cadmium sulfide (CdS) [P6₃/mmc, hexagonal], ε_[112̄0] = +1%, uniaxial
functional: PBEsol+D3(BJ)
calculated energy gap: 0.60 eV
measured: unstrained CdS (hexagonal): band gap = 2.5 eV (direct, bulk)

CsAuAgCl₃ [Ama2, orthorhombic]
functional: PBE
remark: doubtful
directional harmonic mean hole mass ⟨1/mh*⟩⁻¹: 3.330 mₑ

TiS2 [P63mc]
functional: PBE+D3(BJ)
crystallographic density Dx: 3.359 g/cc
average nearest-neighbor distance ⟨dNN⟩: 2.408 angstrom
unit-cell parameter a: 3.358 angstrom
c lattice constant: 11.34 angstrom
mean bond length between the Ti site and its 6 nearest neighbours: 2.409 angstrom
measured: TiS2 (hexagonal, P-3m1): density = 3.22 g/cm³

ordered HfSn₀.₅Ge₀.₅O₄ [Immm, orthorhombic], under biaxial strain of -1.6% in the (001) plane
functional: PBE
unit-cell parameter a: 6.212 angstrom
lattice parameter b: 6.628 angstrom
c lattice constant: 6.818 angstrom
crystallographic density Dx: 8.002 g/cc
average nearest-neighbor distance ⟨dNN⟩: 1.972 angstrom
smallest first-neighbour distance of tin: 2.005 angstrom

ordered W₀.₅Mo₀.₅S₂ [P6̄m2, hexagonal]
functional: GW (G0W0@LDA)
calculated energy gap: 1.35 eV
measured: W0.5Mo0.5S2 (alloy, P63/mmc): band gap = 1.4 eV (photoluminescence at ambient conditions)

titanium dioxide(B) [C2/m, monoclinic], under biaxial strain of +0.8% in the (001) plane
functional: AM05
calculated lowest direct bandgap: 2.906 eV
measured: unstrained TiO2 (anatase, I41/amd): smallest direct gap = 3.98 eV (experiment quoted from earlier work)

Cr4S3Se3 [R3], +1.6% uniaxial strain along [0001]
functional: LAK
calculated lowest direct bandgap: 0.504 eV

Fe₃Ni₂ [Fmmm, orthorhombic], (001) biaxial strain, ε∥ = +1%, ε⊥ = 0
functional: rSCAN
total magnetic moment per atom: 1.88 Bohr magnetons per atom
measured: unstrained Fe0.6Ni0.4 (alloy, Fm-3m): saturation moment per atom = 1.8 μB (experimental value quoted from Swartzendruber et al.)

La2Mn2O3Se2 [I4/mmm], no spin
functional: PBE
mean atomic volume: 15.9 Å³ per atom

ZrSi3 [I4/mmm], on the lattice of ZrGa3
functional: PBEsol
DOS within ~0.2 eV of EF: 0.532 states/eV per atom
⟨vF⟩: 5.297 10⁵ m/s

CaCu5-type LaCo₅
functional: r2SCAN
mean atomic volume: 14.6 Å³ per atom
measured: volume = 14.96 Å³/atom (diffraction)

cubic rubidium lead bromide
functional: PBEsol
elastic tensor component C44: 3.24 GPa
Poisson's ratio from the Hill-averaged bulk and shear moduli: 0.333

Ti2Ta3Nb3C4 [P3m1], -1.5% uniaxial strain along [0001]
functional: optB88-vdW
mean atomic volume: 13.7 Å³ per atom

PbIn2O4 [Ama2], +2.25% shear strain between [001] and [010]
functional: r2SCAN
calculated lowest direct bandgap: 2.942 eV

Pb₂SO₅ [C2/m, monoclinic]
functional: r2SCAN
unit-cell parameter a: 13.78 angstrom
lattice parameter b: 5.700 angstrom
c lattice constant: 7.071 angstrom
crystallographic density Dx: 6.973 g/cc
average nearest-neighbor distance ⟨dNN⟩: 1.789 angstrom
lattice parameter β (conventional cell): 115.4 deg
measured: a = 13.746, b = 5.696, c = 7.066 Å (on the paper's own axes), density = 6.92 g/cm³ (lanarkite, given as specific gravity)

niobium phosphide (NbP) [P6̄m2, hexagonal]
functional: WC+SOC
DOS within ~0.2 eV of EF: 0.312 states/eV per atom
⟨vF⟩: 2.970 10⁵ m/s

ordered Hf₀.₂Zr₀.₈N [C2/m, monoclinic]
functional: SevenNet-l3i5 (machine-learned potential)
bulk modulus B0: 244 GPa

ordered MoS₀.₅Se₁.₅ [Imm2, orthorhombic], under biaxial strain of +2% in the (010) plane
functional: r2SCAN+D3(BJ)
longest S–neighbour distance in the first coordination sphere: 2.433 angstrom

ordered Cd₀.₅Zn₀.₅SnO₃ [R3, rhombohedral]
functional: PBEsol
calculated energy gap: 1.19 eV

GaC [P6₃/mmc, hexagonal]
functional: rev-vdW-DF2
remark: doubtful
⟨vF⟩: 7.267 10⁵ m/s

TiV4Si3 [I4/mcm]
functional: PBE
highest spin moment of any atom: 0.000 μ_B

HfTi₂N₃ [I4/mmm, tetragonal], under biaxial strain of +2.4% in the (100) plane
functional: TPSS
calculated energy gap: 0.00 eV

Cd₄Zn₂S₅Te [P3m1, trigonal], under 2 GPa
functional: PBE
(V − V0)/V0: -3.434 %

ordered Ta₁.₅Nb₀.₅O₅ [Amm2, orthorhombic]
functional: PBEsol
CBM effective mass: 0.86 mₑ